1. SrEuTi2O6 (Fm-3m, cubic): SCAN formation energy -3.53 eV/atom
2. OsRu3GeSn3 (P1): AM05 formation energy -0.01 eV/atom
3. AlI3O9 (P63): r2SCAN meta-GGA (remark: doubtful) formation energy -0.92 eV/atom
4. TiVMo2O8 (P-1): DFT (PBEsol) formation energy -2.32 eV/atom
5. Mg2Cd3ZnO6 (C2/m, monoclinic): r2SCAN+D3(BJ) (remark: doubtful: it includes the strain energy of another functional's geometry) formation energy -1.88 eV/atom
6. pyrochlore Y2Hf2O7 (Fd-3m): PW91 (remark: doubtful: it includes the strain energy of another functional's geometry) formation energy -3.65 eV/atom
7. ordered GeAs0.5P0.5, 2D sheet: revPBE formation energy -0.03 eV/atom
8. InGa2AlO6 (Cm, monoclinic): r2SCAN meta-GGA formation energy -2.29 eV/atom
9. IrCo3Si4 (R3, rhombohedral): MACE-MPA-0 (machine-learned potential) formation energy -0.61 eV/atom
10. CdAlInO4 (Imma, orthorhombic): DFT-LDA formation energy -2.38 eV/atom
11. ordered Mg0.2Hg0.8S (I-4m2, tetragonal): MACE-MPA-0 (machine-learned potential) formation energy -0.39 eV/atom
12. ZnSiN2 (R3m): DFT (PBE) formation energy -0.46 eV/atom
13. ordered Hf0.25Ti0.75 (P63/mmc, hexagonal): r2SCAN meta-GGA formation energy 0.02 eV/atom
14. SnGeSi4O12 (C222, orthorhombic): DFT (PBE) formation energy -2.20 eV/atom
15. ordered PdTe1.75S0.25 (R3, rhombohedral): DFT (PBE) formation energy -0.26 eV/atom
16. Sn2Ge4Se3Te3 (Cm, monoclinic): SevenNet-l3i5 (machine-learned potential) formation energy -0.22 eV/atom
17. Hf2ZrSe3Te3 (Cm, monoclinic), 2D sheet, thickness 1 layer: MACE-MPA-0 (machine-learned potential) (remark: doubtful: it includes the strain energy of another functional's geometry) formation energy -1.10 eV/atom
18. Zr3Ta2C5 (R-3m, rhombohedral): r2SCAN meta-GGA (remark: doubtful: it includes the strain energy of another functional's geometry) formation energy -0.98 eV/atom
19. NiPdPt2Co4O8 (C2/m, monoclinic): DFT (PBE) formation energy -0.86 eV/atom
20. WCr2Si6 (C222, orthorhombic): MACE-MPA-0 (machine-learned potential) formation energy -0.32 eV/atom
21. Ni3Sn4 (C2/m, monoclinic): DFT-LDA formation energy -0.31 eV/atom; vs lab value: formation enthalpy -177.3 kJ/mol
22. Li2Ag5 (C2/m): DFT (PBE) formation energy -0.11 eV/atom
23. SnSTe (Pm), sheet, 1 layer: PET-OMAD-S (machine-learned potential) (remark: doubtful: it includes the strain energy of another functional's geometry) formation energy -0.22 eV/atom
24. Cd2Mg3ZnO6 (P1): DFT (PBEsol) formation energy -1.89 eV/atom